{"formula": "Ag2S6TeV3", "sg": "P-62m, hexagonal", "case": "nitrogen on the sulfur site (4-fold site), 16.7% N", "xc": "PBEsol", "density of states within about 0.4 eV of the Fermi level [states/eV per atom]": 0.499}
{"formula": "UV2O6", "sg": "P-31m", "case": "Ga substituting for V, 1 in 6", "xc": "PBEsol", "remark": "doubtful", "density of states within about 0.4 eV of the Fermi level [states/eV per atom]": 0.676, "spin polarisation near the Fermi level [%]": 87.75}
{"formula": "In2ZrF6", "sg": "C2/m", "xc": "r2SCAN", "hole mass (harmonic mean over directions) [m_e]": 0.953}
{"formula": "Ge2Mo3Si4", "sg": "I4/mmm, tetragonal", "xc": "r2SCAN", "density of states within about 0.4 eV of the Fermi level [states/eV per atom]": 0.128}
{"formula": "Zr2VC", "sg": "P63/mmc", "case": "(11-20) surface, 8.0 Å film", "xc": "PBEsol", "remark": "doubtful: the cell, or its vacuum, may be too small for this result", "surface energy [J/m2]": 1.65}
{"formula": "As2Bi3Ca3PSe3", "sg": "Cm, monoclinic", "xc": "PBEsol", "remark": "doubtful", "static dielectric constant": 34.2}
{"formula": "CrNb4Si3", "sg": "I4/mcm, tetragonal", "case": "(101) face, 8.8 Å film", "xc": "r2SCAN", "work function [eV]": 4.15}
{"formula": "CuAl2-type FeGe2", "case": "(100) face, 5.8 Å film", "xc": "HSE06", "remark": "doubtful: it includes the strain energy of another functional's geometry", "surface energy [J/m2]": 1.07}
{"formula": "N2Sc2Zr", "sg": "R-3m, rhombohedral", "xc": "r2SCAN", "volume [Å³/atom]": 14.5}
{"formula": "F6HfMn", "sg": "R-3, rhombohedral", "case": "(10-10) face, 8.3 Å film", "xc": "PBEsol+U", "net magnetic moment [μB/atom]": 0.62}
{"formula": "VFe2Pd2Pt4", "sg": "Cm", "xc": "MACE-MPA-0 (machine-learned potential)", "volume [Å³/atom]": 14.5}
{"formula": "As3B2In2Sb", "sg": "P1, triclinic", "xc": "HSE03", "computed band gap [eV]": 0.00}
{"formula": "Ta2Rh2In", "case": "(001) film, about 8 Å thick (on the ordered crystal's own axes), with V for the outermost Ta", "xc": "LDA", "work function [eV]": 3.35}
{"formula": "CsTeTl", "sg": "P3m1, trigonal", "case": "(11-20) face, 14.9 Å film", "xc": "HSE06", "surface energy [J/m2]": 0.11}
{"formula": "La3RhPt2Sn3", "sg": "P-62m", "xc": "r2SCAN+SOC", "remark": "doubtful: it includes the strain energy of another functional's geometry", "formation energy [eV/atom]": -1.12}
{"formula": "Al10HfNi2Sc", "sg": "I4/mmm, tetragonal", "xc": "LDA", "computed band gap [eV]": 0.00}
{"formula": "Mg3Pt12W", "sg": "P4/mmm, tetragonal", "case": "neutral platinum vacancy (site 5 of 5), 32-atom cell, from the pure elements", "xc": "MS-PBEl", "remark": "doubtful: it includes the strain energy of another functional's geometry", "formation energy [eV]": 1.99}
{"formula": "KLaZrSnO6", "sg": "I-4", "xc": "r2SCAN", "remark": "doubtful: the cell and its end members may not have kept one structure", "energy of mixing from KLaSn2O6 and KLaZr2O6 in the I-42m structure [meV/atom]": -13.75}
{"formula": "ordered Sn0.5Si0.125Ge0.375", "sg": "Pm, monoclinic", "case": "neutral antisite silicon on the germanium sublattice (next to 1 Si and 3 Sn), 32-atom cell", "xc": "HISS+SOC", "computed gap between filled and empty levels [eV]": 0.131}
{"formula": "BeK2O2", "sg": "P21/c, monoclinic", "case": "(010) face, 11.5 Å film", "xc": "rev-vdW-DF2", "remark": "doubtful: it includes the strain energy of another functional's geometry", "surface energy [J/m2]": 0.56}
{"formula": "CdZnSSe", "sg": "Pmm2", "case": "neutral S vacancy (site 1 of 3), 24-atom cell", "xc": "r2SCAN", "computed widest gap near the Fermi level [eV]": 1.406, "computed gap between filled and empty levels [eV]": 1.406, "observed": "Cd0.5Zn0.5S0.5Se0.5 (wurtzite, P63mc): band gap = 2.43 eV (film, 300 K, optical transmission)"}
{"formula": "Ga5N3SeS2", "sg": "Pmm2", "xc": "PET-OMAD-S (machine-learned potential)", "formation energy [eV/atom]": -0.53}
{"formula": "Ag5Al2", "sg": "R-3m", "case": "(10-11) surface, 10.0 Å film", "xc": "PBEsol", "remark": "doubtful: the cells may differ in a second way, such as a distortion that only some of them made, so their differences needn't come from the stated change", "work function [eV]": 4.39}
{"formula": "At2Mn", "sg": "C2/m, monoclinic", "case": "neutral manganese self-interstitial, 36-atom cell", "xc": "r2SCAN", "remark": "doubtful: the moment doesn't fit the electron count, so bands are partly filled on this k-mesh", "net spin moment of the cell [μB]": 4.389, "largest spin moment on one atom [μB]": 4.620}